When CsInCl3 (I4/m) is calculated with HSEsol, the cell length a is 16.900 Å and the c is 10.974 Å.
When Cs$_2$ZnGe$_3$Se$_8$ (#19) is calculated with MS2, the formation enthalpy is -0.70 eV per atom.
We ran RPA on zincblende BN (at the r2SCAN geometry) and found that its incompressibility is 392 GPa. Experiment gives it a bulk modulus of 369 GPa (cubic).
When zabuyelite (Li2CO3) (C2/c) is calculated with PET-MAD (a learned potential that was trained on r²SCAN), at its own relaxed structure and not DFT's, the formation enthalpy is -2.03 eV per atom. In experiments on it, the formation enthalpy is -289.7 kcal/mol, or -2.094 eV/atom (298 K).
When titanite-type CaSi$_2$O$_5$ is calculated with vdW-DF-cx, the isotropic modulus of rigidity is 59.5 GPa, the isotropic modulus of elasticity E is 160 GPa, the Poisson coefficient ν in the isotropic approximation is 0.343, the C$_{11}$ is 262 GPa, the C$_{12}$ is 86.4 GPa and the C$_{13}$ is 90.1 GPa.
When Bi2MoO6 (P21/c) is calculated with PBE, the formation enthalpy is -1.62 eV per atom.
When AlH3 (R-3c) is calculated with revPBE+D3, the cell length a is 4.273 Å and the c is 11.677 Å. Experiment gives it a = 4.449, c = 11.804 Å (α).
When BaCu2GeS4 (P3121) is calculated with PBEsol, the formation enthalpy is -0.86 eV per atom.
When ReB4 (P63/mmc) is calculated with PBEsol, the formation enthalpy is -0.22 eV per atom.
When AlCl3 (C2/m) is calculated with BEEF-vdW, the average volume per atom is 24.1 Å³ per atom. Experimentally, it has a volume of 22.09 Å³/atom (diffraction).
When ZnSe is calculated with HSE06, the calculated E$_{gap}$ is 2.33 eV. In experiments on it, the band gap is 2.7 eV (bulk).
When CuSO4 (Pnma) is calculated with RPBE (remark: it relaxed far from the starting structure; in its own antiferromagnetic order), the net magnetic moment μ is 0.00 μ_B/atom.